Computed values

Pb2SnTiO6 (lead tin titanium oxide) (space group P4mm); revPBE (remark: doubtful: it includes the strain energy of another functional's geometry); formation energy -1.7 eV per atom
AlB3P4 (space group Imm2); LDA (remark: doubtful); mean density of states in a window of roughly ±0.2 eV centred on E_F 0.052 states/eV per atom
CaF2-type NiSi2, uniaxial strain ε = +1.2% along [001]; PBEsol; mean density of states in a window of roughly ±0.2 eV centred on E_F 0.298 states/eV per atom; Fermi velocity averaged over the Fermi surface 6.643 10⁵ m/s; ΔE vs. the undeformed cell 0.338 meV atom⁻¹; uniaxial stress (+ tensile, − compressive) 0.945 GPa
PbZnSTe (space group P4/mmm), 1.5 GPa; LDA+SOC; calculated electronic band gap 0.0 eV
NbS2 (niobium sulfide), two-dimensional structure; PET-MAD-S 1.6 (machine-learned potential) (remark: without LO-TO splitting); highest Γ-point phonon frequency 409 cm⁻¹
GeSnO3 (space group Amm2), 2.5 GPa; AM05; calculated direct band gap 2.289 eV
Y3Ni13B2 (yttrium nickel boride) (space group P6/mmm), under biaxial strain of +0.5% in the (0001) plane; PBEsol; volume 12 Å3/atom
TiNbSiGe (space group Pmmm), uniaxial strain ε = +3% along [001]; PBEsol; calculated electronic band gap 0.0 eV
TlInZr2O6 (thallium indium zirconium oxide) (space group Amm2); MACE-MPA-0 (machine-learned potential); volume 21 Å3/atom
AuCrSe2 (gold chromium selenide) (space group P-3m1); MACE-MPA-0 (machine-learned potential) (remark: without LO-TO splitting); highest Γ-point phonon frequency 181 cm⁻¹
Mg2Zn2SSe3 (space group P3m1), under biaxial strain of +1% in the (0001) plane; PBEsol; volume 24 Å3/atom
ordered Ge0.625Si0.375 (space group P3m1), 4 GPa; PET-MAD-S 1.6 (machine-learned potential) (remark: without LO-TO splitting); highest Γ-point phonon frequency 503 cm⁻¹
InGa2As3 (space group Imm2), -0.5% biaxial strain in the (010) plane; PBEsol; ΔE vs. the undeformed cell 0.501 meV atom⁻¹; average of the two in-plane principal stresses (tension taken as positive) -0.664 GPa
Cu2InGaTe4 (copper indium gallium telluride) (space group I-4); LDA; calculated electronic band gap 0.2 eV; vs expt.: Cu2InGaTe4 (alloy, I-42d): band gap = 1.27 eV (film, optical absorption)
CsI (space group Fm-3m), +3% biaxial strain in the (001) plane; PBE; lowest zone-center optical phonon frequency (negative if imaginary) 41.01 cm⁻¹
TaNb3As2P2 (space group Cm), -0.5% biaxial strain in the (001) plane; PBEsol; unit-cell edge length a 11.87 angstrom; b 3.348 angstrom; unit-cell parameter c 6.812 angstrom; density ρ 8.586 g/cm³; mean nearest-neighbour distance 2.532 angstrom; minimum distance from P to its nearest neighbors 2.506 angstrom
fluorite CaF2; r²SCAN; calculated electronic band gap 8.0 eV; vs expt.: band gap = 11.8 eV (indirect)
NaCl-type HfB; PET-OMAD-S (machine-learned potential); volume 14 Å3/atom
CaCdC2O6 (space group R-3); PBEsol; calculated electronic band gap 3.5 eV
alpha-GeTe (space group R3m); PBE; unit-cell edge length a 4.226 angstrom; density ρ 5.903 g/cm³; mean nearest-neighbour distance 2.851 angstrom; minimum distance from Te to its nearest neighbors 2.851 angstrom; longest Te–X distance (X = first-shell neighbor) 2.851 angstrom; vs expt.: a = 4.164, c = 10.69 Å (rhombohedral, 298 K, hexagonal axes), density = 6.19 g/cm³ (298 K)
Mg-Zn-Sn compound Mg6ZnSn (space group P4/mmm); PBE; density ρ 3.174 g/cm³; mean nearest-neighbour distance 3.076 angstrom; unit-cell edge length a 4.422 angstrom; unit-cell parameter c 8.828 angstrom; Zn-site bond length averaged over the 12 nearest neighbours 3.081 angstrom
Ta-Pd compound TaPd3 (space group Pm-3m); rev-vdW-DF2; mean density of states in a window of roughly ±0.2 eV centred on E_F 1.655 states/eV per atom; Fermi velocity averaged over the Fermi surface 2.050 10⁵ m/s; Hill-averaged shear modulus G_H 56.81 GPa; Young's modulus (Voigt–Reuss–Hill average) 156.9 GPa; c11 296.7 GPa; c12 180.0 GPa
MoReS4 (molybdenum rhenium sulfide) (space group P-3m1), 2 GPa; PBE+D3(BJ); unit-cell edge length a 3.121 angstrom; unit-cell parameter c 23.40 angstrom; density ρ 6.902 g/cm³; mean nearest-neighbour distance 2.389 angstrom; minimum distance from Mo to its nearest neighbors 2.391 angstrom; longest Mo–X distance (X = first-shell neighbor) 2.392 angstrom
Ag-Cu-Sn compound AgCu5Sn2 (space group Pm), under biaxial strain of +1% in the (100) plane; PBEsol; longest Sn–X distance (X = first-shell neighbor) 3.008 angstrom; perpendicular strain ε_⊥ along the (100) normal -1.307 %
Pt6Ge2Si (space group P-62m), uniaxial strain ε = +1% along [1-100]; SevenNet-0 (machine-learned potential); ΔE vs. the undeformed cell -0.474 meV atom⁻¹; uniaxial stress (+ tensile, − compressive) -0.111 GPa
AlIn3Sb2Bi2 (space group Fmm2), uniaxial strain ε = -2% along [010]; PBE; unit-cell edge length a 9.715 angstrom; b 9.487 angstrom; unit-cell parameter c 10.28 angstrom; density ρ 7.240 g/cm³; mean nearest-neighbour distance 2.952 angstrom; minimum distance from Al to its nearest neighbors 2.841 angstrom
BiMnO3 (bismuth manganese oxide) (space group R3); MACE-MPA-0 (machine-learned potential) (remark: not the ground state; doubtful); volume 13 Å3/atom
ordered AlP0.5As0.5 (space group Cm), keeping the Ga2PAs lattice; HSE06@PBE; calculated electronic band gap 2.1 eV
Ge2SiN4 (space group I-42d), uniaxial strain ε = +3% along [100]; PBE; unit-cell parameter c 6.592 angstrom; density ρ 4.925 g/cm³; mean nearest-neighbour distance 1.787 angstrom; minimum distance from Ge to its nearest neighbors 1.867 angstrom; longest Ge–X distance (X = first-shell neighbor) 1.875 angstrom; average lateral strain -1.051 %
MgZn3S3Te (space group P3m1); MACE-MPA-0 (machine-learned potential); formation energy -0.8 eV per atom
RbCuTiN2 (rubidium copper titanium nitride) (space group P-4m2); LDA; conduction-band effective mass 0.43 mₑ
IrCu3 (space group Cmmm), at 12 GPa; r²SCAN; longest Ir–X distance (X = first-shell neighbor) 2.652 angstrom; dilatation ΔV/V -5.177 %